{"formula": "threefold F in HfO2, 2 nm on 1.205 nm of SiO2 with a dipole of +0.4 V", "xc": "VASP (HSE06 single points, Freysoldt)", "binding energy [eV]": 0.000, "base-10 logarithm of the threshold voltage drift in millivolts": -0.820, "log10 gate leakage (A/cm^2)": -3.26, "log₁₀ of the random telegraph noise (RTN) in µV": 1.94}
{"formula": "orthorhombic B2CoIr2Lu", "sg": "Cmmm", "xc": "r2SCAN", "mass density [g cm⁻³]": 14.55, "energy relative to the most stable decomposition products [meV per atom]": -15, "atomisation energy per atom [eV per atom]": 6.62, "DOS at the Fermi level [per eV per atom]": 0.26}
{"formula": "hexagonal B2LaRu3", "sg": "P6/mmm", "xc": "PBEsol", "volume per atom [Å³ per atom]": 13.3, "observed": "volume 13.63 Å³/atom (diffraction)"}
{"formula": "ZrGeTe", "sg": "Cmcm", "xc": "PBE", "net magnetization [μB per atom]": 0.00}
{"formula": "rhombohedral F3KPb", "sg": "R3c", "xc": "r2SCAN", "formation energy [eV per atom]": -2.71}
{"formula": "rhombohedral KLu2NaO4", "sg": "R-3m", "xc": "r2SCAN", "net magnetization [μB per atom]": 0.00}
{"formula": "hexagonal As4AuCsO6", "sg": "P6/mmm", "xc": "HSE06", "calculated smallest direct band-gap energy E_g,dir [eV]": 2.69}
{"formula": "tetragonal PPd6", "sg": "I4/mmm", "case": "(1 1 4)-oriented surface", "xc": "r2SCAN", "work function φ [eV]": 5.08}
{"formula": "inverse perovskite Ba3OPb", "sg": "Pm-3m", "case": "(2 1 1)-oriented surface", "xc": "PBE", "surface energy γ [J m-2]": 0.46}
{"formula": "tetragonal B2CGdPt2", "sg": "I4/mmm", "xc": "r2SCAN", "calculated band gap [eV]": 0.00}
{"formula": "tetragonal Ba7Bi3O2", "sg": "I4/mmm", "case": "(1 1 0)-oriented surface", "xc": "PBE", "surface energy γ [J m-2]": 0.36}
{"formula": "CaTbAl4", "sg": "F-43m", "xc": "r2SCAN", "remark": "4f moments left out", "net magnetization [μB per atom]": 0.00}